According to r2SCAN, trigonal ordered Ga0.5Al0.5P in P3m1, #156 (uniaxial strain ε = -1.6% along [0001]) (remark: doubtful) has an electron effective mass m* of 0.33 m_e.
According to PBEsol+D3(BJ), a sheet of SnGeSb4Se8 (remark: doubtful) has a VBM depth below vacuum of 5.34 eV.
At the PBE level, HfNb2Mo3N6 in P3m1 shows a DOS near EF (about ±0.4 eV) of 0.396 states/eV per atom.
At the r2SCAN level, LuYAl2O6 in P-3m1 shows an electron effective mass m* of 0.41 m_e.
According to MACE-MPA-0 (machine-learned potential), tetragonal PtCd4 in P4/nbm, #125 has a ΔEf of -0.12 eV per atom.
At the PET-OMat-S+D3(BJ) (machine-learned potential) level, hexagonal GeSSe in P63mc, #186 shows an elastic stiffness c44 of 11.60 GPa and a VRH Poisson's ratio of 0.270.
According to PBEsol, a sheet of AuGaSeTe has a mean nearest-neighbor separation of 2.517 Å, a vertical height h between the lowest and highest atoms of 4.966 Å, a lattice parameter a of 3.889 Å and a mean Au-site bond distance (CN = 4) of 2.598 Å.
According to PET-OMAD-S (machine-learned potential), tetragonal SnO2 in P42/nmc, #137 (at the lattice parameters of ZrO2) has an elastic stiffness c11 of 289.3 GPa, an elastic stiffness c12 of 253.2 GPa, an elastic stiffness c13 of 88.33 GPa, an elastic stiffness c33 of 290.0 GPa and an elastic stiffness c44 of -6.86 GPa.
At the PBEsol level, CoNiCu in I4mm (-1% biaxial strain in the (100) plane) shows a theoretical bandgap of 0.00 eV.
According to PBE, In2AsSb in P3m1 (+3% biaxial strain in the (0001) plane, other dimensions held) has an energy difference ΔE with respect to the unstrained lattice of 17.18 meV/atom and a mean in-plane stress (negative in compression) of 2.590 GPa.
According to HSE06@PBE, CdMg3O4 in Amm2 has a theoretical Eg^dir of 3.229 eV.
According to HSE06@PBE, orthorhombic SbTaCl8 in Cmmm, #65 has a theoretical Eg^dir of 2.187 eV.
According to PBE, tetragonal Ta3Nb4N7 in I4/mmm, #139 has a mean atomic volume of 10.8 Å^3/atom.
At the PET-OMat-S (machine-learned potential) level, rhombohedral LaBi2FeO6 in R3, #146 shows an elastic stiffness c11 of 137.2 GPa, an elastic stiffness c12 of 114.7 GPa, an elastic stiffness c13 of 50.44 GPa, an elastic stiffness c33 of 99.20 GPa and an elastic stiffness c44 of 23.97 GPa.
At the PBEsol level, W3Ru2Al3 in Pmm2 (on the lattice of Ti3Ru2Al3) shows a theoretical bandgap of 0.00 eV.
According to PBE, a sheet of TlBr (both in-plane lattice constants changed by +0.8%) has a lowest zone-center optical phonon frequency (negative if imaginary) of 23.14 1/cm.
At the PBE level, monoclinic ZnMnS2 in Cm, #8 shows a maximum atom-resolved spin moment of 3.920 μ_B.
At the EAM (force field) level, bcc V (under 10 GPa) shows a mean atomic volume of 13.2 Å^3/atom. Measurements on V (Im-3m) at ambient pressure find a volume of 13.88 Å³/atom (diffraction).
According to PBE+D3(BJ), trigonal ordered InTe0.25Se0.5S0.25 in P3m1, #156 (uniaxial strain ε = -1.2% along [1-100]) has a theoretical bandgap of 0.18 eV.
According to PBE, BaCaHf2O6 in P4/mmm has a theoretical density of 7.263 g/cc, a mean nearest-neighbor separation of 2.238 Å, a lattice parameter a of 4.162 Å, a unit-cell parameter c of 8.321 Å and a mean Ca-site bond distance (CN = 12) of 2.902 Å.
At the PBE+D3 level, rhombohedral Al2NP in R3m, #160 shows a mean atomic volume of 15.0 Å^3/atom.
According to PBE, monoclinic WAs2O7 in P21/c, #14 has a theoretical bandgap of 2.66 eV.
According to PBE, rhombohedral PtCoOSe in R3m, #160 (uniaxial strain ε = -3% along [11-20]) has a mean atomic volume of 14.0 Å^3/atom.
At the PBEsol level, In4O4SSe in Pmmm (+2% biaxial strain in the (001) plane) shows a mean in-plane stress (negative in compression) of 3.782 GPa.
At the PET-OMat-S (machine-learned potential) level, hexagonal TaHfC2 in P-6m2, #187 shows a mean atomic volume of 13.9 Å^3/atom.
At the PBEsol level, hexagonal Mg2Dy in P63/mmc, #194 shows a DOS near EF (about ±0.2 eV) of 2.591 states/eV per atom, an electron spin polarization in an energy window around EF of -70.02 % and a maximum atom-resolved spin moment of 4.630 μ_B.
According to PBE, tetragonal Pb2HfRuO6 in I4/m, #87 (biaxial ε∥ = +2.4%, (110) plane) has a theoretical bandgap of 0.00 eV.
At the mBJ level, monoclinic Pb6SSe3Te2 in Pm, #6 shows a theoretical bandgap of 0.93 eV.
At the PBE level, Co2Ag2AlAs in P3m1 (+3% uniaxial strain along [0001]) (remark: doubtful) shows a magnetic moment of 0.00 μB/atom.
At the PBEsol level, cubic Li2CuBi in Fm-3m, #225 (under 16 GPa) shows a lattice parameter a of 5.960 Å, a theoretical density of 8.988 g/cc, a mean nearest-neighbor separation of 2.581 Å, a shortest Li–X distance (X in the first shell) of 2.581 Å, a longest Li–neighbour distance in the first coordination sphere of 2.581 Å and a ΔV/V of -19.47 %.
At the HSE06@PBE level, monoclinic ordered In0.5Al0.5N in Cm, #8 (uniaxial strain ε = +1.2% along [010]) shows a theoretical Eg^dir of 2.255 eV. In experiments on In0.5Al0.5N (alloy, wurtzite, P63mc), the optical gap is 2.56 eV (film, sputtered on sapphire, degenerate n-type 10^20-10^21 cm-3, Burstein-Moss shifted).
According to LDA, tetragonal ordered In0.75Ga0.25Te in I422, #97 (biaxial ε∥ = +1.5%, (110) plane) has a mean atomic volume of 29.8 Å^3/atom.